DFT results

We ran PBE on a Si atom occupying an As lattice site (site 1 of 2) in Na<sub>2</sub>LiGaAs<sub>2</sub> (space group Cmce) (1 out of 8) and found that its energy of substitution is 1.9 eV.
Measurements on TiC (Fm-3m) find a mean surface energy of 1.19 J/m² (polycrystal). When the (110) surface plane of B1 TiC (12.3 Å slab) is calculated with PET-OMat-S (machine-learned potential), the γ<sub>surf</sub> is 3.3 J/m^2.
When a neutral Zn-on-Sn antisite defect in ZnSnP<sub>2</sub> (space group P-4m2) (calculated in a cell of 32 atoms) is calculated with PBE, the mean outward displacement of first-shell atoms from the defect site is -0.141 Å and the max. displacement of host atoms is 0.141 Å.
We ran RPBE on the (010) surface plane of InGaAlAs<sub>3</sub> (space group Imm2) (4.2 Å slab) and found that its electron affinity is 3.7 eV.
We ran MACE-MPA-0 (machine-learned potential) on the (110) surface plane of B2 CoAl (10.0 Å slab) and found that its γ<sub>surf</sub> is 2.1 J/m^2.
Experimentally, WSSe (P3m1) has an optical gap of 1.84 eV (film, 1 layer, photoluminescence band centre). We ran optB88-vdW on a freestanding sheet of WSSe (space group P-3m1) (number of layers: 2) and found that its theoretical E<sub>gap</sub> is 1.4 eV.
We ran rev-vdW-DF2 on the (11-20) surface of PbSnSSe (space group R3m) (6.3 Å film) and found that its valence band maximum below the vacuum level is 4.4 eV.
We ran PBE on the (110) surface plane of HfNbC<sub>2</sub> (space group P4/mmm) (4.6 Å slab) and found that its average DOS within approximately ±0.2 eV of the Fermi level is 0.328 states/eV per atom.
We ran PBE on a neutral H interstitial in CrSi2 (space group I4/mmm) (27-atom cell) and found that its average DOS within approximately ±0.4 eV of the Fermi level is 0.176 states/eV per atom.
When the (11-20) surface of Ga2Al3As3Sb2 (space group R3m) (8.3 Å film) is calculated with revPBE+D3(BJ) (remark: doubtful: it includes the strain energy of another functional's geometry), the γ<sub>surf</sub> is 0.8 J/m^2.
We ran PBEsol on a neutral O vacancy (site 4 of 5) in K2TaNbO6 (space group Pm) (30-atom cell) and found that its mean outward displacement of first-shell atoms from the defect site is 0.165 Å and its max. displacement of host atoms is 0.206 Å.
We ran PBEsol on a neutral Co vacancy in CoNiSi4 (space group R-3m) (24-atom cell, from the pure elements) and found that its formation energy is 3.1 eV.
When Fe<sub>4</sub>Co<sub>6</sub>MnNi<sub>5</sub> (space group Fmmm) is calculated with PET-OMat-S (machine-learned potential), the volume is 11 Å³ per atom.
Measurements on CrPb2O5 (C2/m) find a band gap of 2.2 eV (film, spectral photoconductivity). We ran PBE on the neutral Pb vacancy (3-fold site) in phoenicochroite (CrPb<sub>2</sub>O<sub>5</sub>) (calculated in a cell of 32 atoms) and found that its theoretical largest spacing between adjacent energy levels near the Fermi level is 1.230 eV and its theoretical energy gap between occupied and unoccupied states is 1.230 eV.
Experimentally, undoped ZnO (wurtzite, P63mc) has a band gap of 3.2 eV. When the neutral O vacancy in BCT-ZnO (+3% biaxial strain in the (001) plane, 32-atom supercell) is calculated with r2SCAN+rVV10, the theoretical largest spacing between adjacent energy levels near the Fermi level is 1.907 eV and the theoretical energy gap between occupied and unoccupied states is 1.907 eV.
When BiSbSeTe2 (space group Pm) is calculated with r2SCAN, the theoretical E<sub>gap</sub> is 0.5 eV.
We ran PBE on an In atom occupying a Hg lattice site in potarite (PdHg) (1 out of 16) and found that its average DOS within approximately ±0.4 eV of the Fermi level is 0.332 states/eV per atom.
When LaYBi<sub>2</sub>Se<sub>4</sub> (space group P4/mmm) is calculated with PBE (remark: doubtful: the cell and its end members may not have kept one structure), the formation energy referenced to the Pm-3m phases of LaY<sub>3</sub>Se<sub>4</sub> and LaBi<sub>3</sub>Se<sub>4</sub> is 45.82 meV per atom.
When ordered GaP<sub>0.875</sub>Sb<sub>0.125</sub> (space group Cm) is calculated with PBE, the mean separation ⟨d⟩ between gallium and its 4 closest neighbors is 2.424 Å.
When As substituting for Se (next to 3 Ga) in ScInGa2Se6 (space group P-3m1) (1 in 18) is calculated with PBEsol, the average DOS within approximately ±0.4 eV of the Fermi level is 0.271 states/eV per atom.
When TiNbAl<sub>6</sub> (space group Cmmm) is calculated with AM05 (remark: doubtful: it includes the strain energy of another functional's geometry), the formation energy referenced to the I4/mmm phases of NbAl<sub>3</sub> and TiAl<sub>3</sub> is 0.970 meV per atom.
We ran AM05 on Pb substituting for Sb (site 1 of 2) in GeSb2S4 (space group R3m) (1 in 8) (remark: doubtful: it includes the strain energy of another functional's geometry) and found that its energy of substitution is -0.4 eV.
We ran HSE06@PBE on ordered Ba<sub>0.5</sub>Sr<sub>0.5</sub>O (space group R-3m) and found that its theoretical E<sub>gap</sub> is 4.2 eV.
When the (100) surface of Nb2V2CN3 (space group Imm2) (5.7 Å film) is calculated with PBEsol, the average distance from each atom to its closest neighbor is 1.999 Å, the film thickness (nucleus to nucleus) is 4.339 Å and the shortest interatomic distance d<sub>min</sub> is 1.885 Å.
When a neutral Pb self-interstitial in PbCdSnTe<sub>3</sub> (space group P3m1) (24-atom simulation cell, with respect to the elemental phases) is calculated with r2SCAN (remark: doubtful), the formation energy is 1.6 eV.
We ran LDA on Sc<sub>2</sub>Ge<sub>2</sub>Se<sub>5</sub> (space group P-3m1) and found that its volume is 22 Å³ per atom.
When the (100) surface plane of BaMnGe (space group P4/nmm) (7.9 Å slab) is calculated with LDA (remark: doubtful: this method may have relaxed the cell to another structure than the given one), the work function is 2.7 eV.
When ordered LiScTe<sub>0.5</sub>Se<sub>1.5</sub> (space group R3m) is calculated with PBEsol, the density is 3.574 g/cc, the average distance from each atom to its closest neighbor is 2.567 Å, the unit-cell parameter a is 4.332 Å, the lattice parameter c is 40.16 Å, the mean separation ⟨d⟩ between tellurium and its 4 closest neighbors is 2.641 Å and the mean separation ⟨d⟩ between selenium and its 4 closest neighbors is 2.599 Å.
In the lab, HfO2 (monoclinic, P21/c) shows a smallest direct gap of 5.61 eV (powder, 300 K, diffuse reflectance). We ran r2SCAN on HfO<sub>2</sub> (space group P-3m1) and found that its theoretical min. direct gap is 5.433 eV.
When the (111) surface of Cu3Pt (space group Pm-3m) (8.6 Å film) is calculated with PW91, the average DOS within approximately ±0.2 eV of the Fermi level is 0.371 states/eV per atom.
We ran PBE on Si<sub>5</sub>C (space group C2/m) and found that its unit-cell parameter a is 18.79 Å, its cell length b is 3.597 Å and its lattice parameter c is 6.401 Å.
We ran r2SCAN+D3(BJ) on the neutral Se vacancy in ZrSnS<sub>3</sub>Se (space group P3m1) (calculated in a cell of 24 atoms) (remark: doubtful: the moment doesn't fit the electron count, so bands are partly filled on this k-mesh) and found that its total spin moment per cell is 1.702 μB and its largest on-site spin moment is 0.248 μB.